First-principles data

Formula & Symmetry & System & Method & Result & measured \\
\hline
purple plague (gold dialuminide) & - & - & DFT (r2SCAN) & electron-phonon resistivity at 300 K 6.0 μΩ·cm & resistivity = 8 μΩ cm (295 K, quoted from Jan et al.) \\
(20-1) monoclinic Fe8 In2 Sn1 surface & No. 12 & - & DFT (r2SCAN) & work function φ 4.49 eV & - \\
rhombohedral In2 Se4 Y1 & No. 166 & - & r2SCAN+rVV10 & shear modulus 6 GPa; elastic modulus 16 GPa & - \\
cubic La4 Te3 & No. 220 & - & r2SCAN+rVV10 & formation energy -1.55 eV atom⁻¹ & - \\
MoB3 & R-3m & - & DFT (r2SCAN) & majority-minus-minority spin polarisation of the current 0.00 %; minimum plasma frequency over all directions 2.95 eV; highest Drude plasma frequency along any direction 3.01 eV; ρ × λ 31.4 10⁻¹⁶ Ω m²; ρλ figure of merit along the optimum axis 30.5 10⁻¹⁶ Ω m²; (ρλ)_max (worst axis) 33.3 10⁻¹⁶ Ω m² & - \\
monoclinic Al1 Rb6 Sb3 & No. 11 & - & Boltzmann equation in r2SCAN & off-diagonal share of the lattice thermal conductivity at 300 K from r2SCAN Boltzmann transport 42.23 %; ratio of κL in the most conductive direction to that in the least conductive at 300 K (Boltzmann transport, r²SCAN) 1.32; smallest eigenvalue of the κL tensor at 300 K (r2SCAN-BTE) 0.27 W m⁻¹ K⁻¹; average phonon linewidth-to-frequency ratio at 300 K from the Boltzmann transport equation with r2SCAN 5.30 %; directionally averaged lattice contribution to the thermal conductivity at 300 K (DFT, r2SCAN) 0.30 W m⁻¹ K⁻¹ & - \\
rhombohedral Al2 Co1 Fe4 & No. 166 & - & DFT (r2SCAN) & atomic volume 12.0 A^3/atom & - \\
orthorhombic Au2 Ge1 In1 & No. 59 & - & DFT (r2SCAN) & formation energy -0.10 eV atom⁻¹ & - \\
ScNbNi2Pb2 & R3m & (01-12) surface, no spin & DFT (r2SCAN) & γ_surf 1.62 J/m^2 & - \\
monoclinic C2 Nb1 Ta2 & No. 15 & - & the Boltzmann equation for a metal (on r2SCAN's electron-phonon coupling, with PBEsol's spin-orbit correction) & electron MFP at 300 K (r²SCAN, incl. SOC correction if any) 7.4 nm; r2SCAN electron-phonon resistivity at 300 K, SOC-corrected where applicable 21.51 μΩ·cm; ρ(300 K) for 8 nm × 8 nm wire (r2SCAN, SOC-corrected where applicable) 40.5 μΩ·cm; Drude relaxation time at 300 K 13.0 fs; ρ_max/ρ_min over directions (r2SCAN, SOC-corrected where applicable) 4.77; minimum over directions of the phonon-limited resistivity ρ at 300 K (r2SCAN, with SOC correction if any) 10.53 μΩ·cm & - \\
monoclinic Cu3 Hg1 Te2 & No. 12 & - & r2SCAN+rVV10 & magnetic moment 0.00 Bohr magnetons per atom & - \\
tetragonal Ag1 Al1 Hg2 S4 & No. 82 & - & DFT (r2SCAN) & formation energy -0.55 eV atom⁻¹ & - \\
hexagonal Hf1 Zn3 & No. 194 & - & r2SCAN+rVV10 & atomic volume 15.4 A^3/atom & - \\
ZnInAsTe & R3m & - & hybrid DFT (HSE06) & largest eigenvalue of the κl tensor at 300 K (HSE06 + BTE) 13.29 W m⁻¹ K⁻¹ & - \\
tetragonal Sr2SnO4 (distrontium stannate) & No. 138 & - & hybrid DFT (HSE06) & theoretical minimum direct band gap 4.64 eV; crystallographic density Dx 5.73 g/cc; decomposition energy (negative if stable) -13 meV atom⁻¹ & Sr2SnO4 (Cmce): optical gap = 4.6 eV (roughly, at an unstated temperature, by optical absorption) \\
monoclinic Ba1 O6 W2 & No. 12 & - & r2SCANh & atomic volume 15.1 A^3/atom & - \\